Simulation summary

Q: What does r²SCAN give for ceria (CeO2) in Fm-3m?
A: The enthalpy of formation is -3.7 eV atom⁻¹.
When it is measured, the formation enthalpy is -1090 kJ/mol (thermochemical measurement).